DFT results

Q: What does r2SCAN give for Ta5NbC3 in Cm (biaxial ε_∥ = -2%, (100) plane)?
A: The a-axis length is 16.42 Å, the cell parameter along the b axis is 3.053 Å, the cell parameter along the c axis is 4.847 Å, the density is 14.13 g/cm3, the mean nearest-neighbour distance is 2.165 Å and the distance from carbon to the closest atom in its first coordination shell is 2.160 Å.

Task: estimate the PBE result for Hf2ZrCN2 in I4/mmm (biaxial ε_∥ = -2.4%, (001) plane).
Answer: a-axis length 3.167 Å, cell parameter along the c axis 14.01 Å, density 11.54 g/cm3, mean nearest-neighbour distance 2.242 Å, distance from carbon to the closest atom in its first coordination shell 2.239 Å and longest C–neighbour distance in the first coordination sphere 2.276 Å

Task: estimate the r2SCAN result for Cu6Sn5 in C2/c (biaxial ε_∥ = +1.5%, (001) plane).
Answer: a-axis length 11.16 Å, cell parameter along the b axis 7.390 Å, cell parameter along the c axis 9.706 Å, density 8.183 g/cm3, mean nearest-neighbour distance 2.607 Å and distance from copper to the closest atom in its first coordination shell 2.547 Å
As measured, Cu6Sn5 (C2/c) has a = 11.022, b = 7.282, c = 9.827 Å (on the paper's own axes). As measured, unstrained Cu6Sn5 (NiAs type, P63/mmc) has a density of 8.28 g/cm³.

Task: estimate the PBE result for HfZrTi2O8 in P2.
Answer: a-axis length 5.511 Å, cell parameter along the b axis 5.525 Å, cell parameter along the c axis 5.821 Å, density 5.231 g/cm3, mean nearest-neighbour distance 1.961 Å and lattice angle β of the conventional cell 117.9 deg

Task: estimate the PBE result for Zn4S3Se in P3m1 (-1% biaxial strain in the (0001) plane).
Answer: a-axis length 3.861 Å, cell parameter along the c axis 25.68 Å, density 4.374 g/cm3, mean nearest-neighbour distance 2.365 Å, distance from sulfur to the closest atom in its first coordination shell 2.348 Å and longest S–neighbour distance in the first coordination sphere 2.363 Å

Task: estimate the PBEsol result for B2NP in R3m.
Answer: a-axis length 2.893 Å, cell parameter along the c axis 14.41 Å, density 3.175 g/cm3, mean nearest-neighbour distance 1.684 Å, distance from phosphorus to the closest atom in its first coordination shell 1.846 Å and longest P–neighbour distance in the first coordination sphere 1.960 Å

Q: What does PBEsol give for ordered Hf0.8Zr0.2O2 in C2/m?
A: The a-axis length is 11.79 Å, the cell parameter along the b axis is 3.557 Å, the cell parameter along the c axis is 8.711 Å, the density is 10.08 g/cm3, the mean nearest-neighbour distance is 2.169 Å and the lattice angle β of the conventional cell is 119.5 deg.

Q: What does PBEsol give for Ga3Al3As5Sb in P3m1 (+2% biaxial strain in the (0001) plane)?
A: The a-axis length is 4.145 Å, the cell parameter along the c axis is 19.70 Å, the density is 4.454 g/cm3, the mean nearest-neighbour distance is 2.474 Å, the distance from aluminum to the closest atom in its first coordination shell is 2.461 Å and the longest Al–neighbour distance in the first coordination sphere is 2.511 Å.

Task: estimate the PBE+D3(BJ) result for InGa7Se4S4 in Cm (+1% uniaxial strain along [010]).
Answer: a-axis length 32.30 Å, cell parameter along the b axis 3.744 Å, cell parameter along the c axis 6.413 Å, density 4.574 g/cm3, mean nearest-neighbour distance 2.410 Å and distance from selenium to the closest atom in its first coordination shell 2.443 Å

Q: What does rev-vdW-DF2 give for WZrS3Se in P3m1 (under an applied pressure of 4 GPa)?
A: The a-axis length is 3.412 Å, the cell parameter along the c axis is 11.44 Å, the density is 6.481 g/cm3, the mean nearest-neighbour distance is 2.498 Å, the distance from tungsten to the closest atom in its first coordination shell is 2.432 Å and the longest W–neighbour distance in the first coordination sphere is 2.574 Å.

Task: estimate the rev-vdW-DF2 result for Ge2SbGaTe5 in P3m1.
Answer: a-axis length 4.198 Å, cell parameter along the c axis 16.82 Å, density 6.306 g/cm3 and mean nearest-neighbour distance 2.927 Å

Task: estimate the PBE result for Co2Pt2PdNi in C2/m.
Answer: a-axis length 8.284 Å, cell parameter along the b axis 3.814 Å, cell parameter along the c axis 5.302 Å, density 13.93 g/cm3, mean nearest-neighbour distance 2.632 Å and lattice angle β of the conventional cell 106.6 deg

Task: estimate the PBE result for InGa2P3 in P3m1 (-1.2% biaxial strain in the (11-20) plane).
Answer: a-axis length 3.970 Å, cell parameter along the c axis 9.715 Å, density 4.306 g/cm3, mean nearest-neighbour distance 2.391 Å, distance from gallium to the closest atom in its first coordination shell 2.355 Å and longest Ga–neighbour distance in the first coordination sphere 2.425 Å

Task: estimate the PBE result for Ba2ZrTiO6 in Pmm2.
Answer: a-axis length 4.148 Å, cell parameter along the b axis 8.197 Å, cell parameter along the c axis 4.229 Å, density 5.888 g/cm3, mean nearest-neighbour distance 2.158 Å and distance from oxygen to the closest atom in its first coordination shell 1.815 Å

Q: What does PBE give for Sr2PtO2S2 in Imm2 (ε_[001] = -0.5%, uniaxial)?
A: The a-axis length is 4.132 Å, the cell parameter along the b axis is 4.604 Å, the cell parameter along the c axis is 14.09 Å, the density is 5.780 g/cm3, the mean nearest-neighbour distance is 2.280 Å and the distance from oxygen to the closest atom in its first coordination shell is 2.040 Å.

Task: estimate the PBE result for Sc2InN3 in P-3m1 (biaxial ε_∥ = -2.4%, (0001) plane).
Answer: a-axis length 3.169 Å, cell parameter along the c axis 7.942 Å, density 5.933 g/cm3, mean nearest-neighbour distance 2.240 Å, distance from nitrogen to the closest atom in its first coordination shell 2.221 Å and longest N–neighbour distance in the first coordination sphere 2.304 Å

Task: estimate the PBEsol result for SrHfP2 in R-3m (under an applied pressure of 0.5 GPa).
Answer: a-axis length 3.843 Å, cell parameter along the c axis 20.39 Å, density 6.268 g/cm3, mean nearest-neighbour distance 2.721 Å, distance from hafnium to the closest atom in its first coordination shell 2.639 Å and longest Hf–neighbour distance in the first coordination sphere 2.639 Å

Q: What does rVV10 give for MoReTe4 in P-6m2 (at 3 GPa)?
A: The a-axis length is 3.593 Å, the cell parameter along the c axis is 13.46 Å, the density is 8.746 g/cm3, the mean nearest-neighbour distance is 2.735 Å, the distance from tellurium to the closest atom in its first coordination shell is 2.716 Å and the longest Te–neighbour distance in the first coordination sphere is 2.755 Å.

Task: estimate the PBE result for HfZr5Ti4Si6 in Amm2.
Answer: a-axis length 5.324 Å, cell parameter along the b axis 13.48 Å, cell parameter along the c axis 7.804 Å, density 5.899 g/cm3 and mean nearest-neighbour distance 2.700 Å

Q: What does r2SCAN give for Sn4S5Se2Te in Cm (biaxial ε_∥ = +0.75%, (001) plane)?
A: The a-axis length is 13.15 Å, the cell parameter along the b axis is 7.669 Å, the cell parameter along the c axis is 7.579 Å, the density is 4.853 g/cm3, the mean nearest-neighbour distance is 2.638 Å and the distance from tin to the closest atom in its first coordination shell is 2.582 Å.

Task: estimate the PBE result for ordered Ge0.125Si0.875C in P3m1.
Answer: a-axis length 3.113 Å, cell parameter along the c axis 20.39 Å, density 3.546 g/cm3, mean nearest-neighbour distance 1.901 Å, distance from silicon to the closest atom in its first coordination shell 1.882 Å and longest Si–neighbour distance in the first coordination sphere 1.905 Å

Q: What does r2SCAN give for ordered W0.375Mo0.625N in P-6m2 (biaxial ε_∥ = -1.5%, (0001) plane)?
A: The a-axis length is 2.805 Å, the cell parameter along the c axis is 23.18 Å, the density is 12.02 g/cm3, the mean nearest-neighbour distance is 2.148 Å, the distance from molybdenum to the closest atom in its first coordination shell is 2.125 Å and the longest Mo–neighbour distance in the first coordination sphere is 2.208 Å.

Q: What does r²SCAN+D3(BJ) give for W2V2S5Te3 in Cm (biaxial ε_∥ = +2.4%, (100) plane)?
A: The a-axis length is 25.48 Å, the cell parameter along the b axis is 3.395 Å, the cell parameter along the c axis is 5.868 Å, the density is 6.690 g/cm3, the mean nearest-neighbour distance is 2.459 Å and the distance from tellurium to the closest atom in its first coordination shell is 2.710 Å.

Q: What does PBE give for orthorhombic K3SbS4 (biaxial ε_∥ = -1%, (001) plane)?
A: The a-axis length is 10.80 Å, the cell parameter along the b axis is 11.43 Å, the cell parameter along the c axis is 7.858 Å, the density is 2.516 g/cm3, the mean nearest-neighbour distance is 2.683 Å and the distance from sulfur to the closest atom in its first coordination shell is 2.368 Å.
Experiment gives K3SbS4 (Cmc21) a = 10.731, b = 11.279, c = 7.709 Å (powder, 295 K, synchrotron X-ray diffraction, on the paper's own axes).